full-Heusler Ga2IrLi, biaxially strained by +3% in the (001) plane by r²SCAN → volume 14 Å³/atom [lab value: unstrained Ga2IrLi (Fm-3m): volume = 13.53 Å³/atom (diffraction)]
hcp Au by SevenNet-0 (machine-learned potential) → volume 18 Å³/atom [lab value: volume = 17.77 Å³/atom (diffraction)]
Cu3Pt [No. 12], +4.5% shear, axes [100] and [010] by PBEsol → computed band gap 0.0 eV [lab value: unstrained Cu3Pt (disordered fcc (A1), Fm-3m): band gap = 0 eV (metallic, no gap)]
NbPdSe6Ta, atomically thin sheet, keeping the PdTaNbS6 lattice by rVV10 (remark: doubtful) → density of states within about 0.2 eV of the Fermi level 0.186 states/eV per atom
L12 PtNi3 [Pm-3m], on the lattice of PtCu3 by PBEsol → bulk modulus 176 GPa
CdP4STi4 [No. 139], 16 GPa by PBEsol → change in volume -12.81 %
MoN2W [No. 194] by LDA → volume 10 Å³/atom
Ba2O6TiV [No. 123], [001] axis strained uniaxially by +2% by PBEsol → density of states within about 0.2 eV of the Fermi level 0.237 states/eV per atom, spin polarisation near the Fermi level 42.87 %, largest spin moment on one atom 0.603 μB, energy relative to the unstrained cell 3.114 meV/atom, uniaxial stress, positive in tension 4.267 GPa
Au3Se2TaTe2 [No. 35] by PBE+SOC → computed smallest direct gap 1.042 eV
C6SiTa5Ti2 [No. 160] by PBEsol → computed band gap 0.0 eV
HfZrGe2O8 [C2/m], on the lattice of HfZrTi2O8 by r²SCAN → computed smallest direct gap 1.819 eV
Al4PAs3 [Pm] by PET-OMAD-S (machine-learned potential) → shear modulus (Hill average) 36.51 GPa, Young's modulus (Hill average) 93.48 GPa, Poisson's ratio (Hill average) 0.280, Vickers hardness (empirical estimate) 5.514 GPa, longitudinal speed of sound in a polycrystal 5.936 km/s, transverse speed of sound in a polycrystal 3.281 km/s
Bi2Te3, atomically thin sheet by PET-OMAD-S (machine-learned potential) → formation energy -0.2 eV/atom
Li2Mn3O8V [No. 166] by PBEsol → formation energy -2.0 eV/atom
GeO8Si3 [No. 47] by PBEsol → volume 8 Å³/atom
rutile GeO2 [P42/mnm], +4.5% shear strain between [100] and [001] by GW (G₀W₀@PBEsol) → computed band gap 3.7 eV [lab value: unstrained GeO2 (rutile, P42/mnm): band gap = 4.68 eV]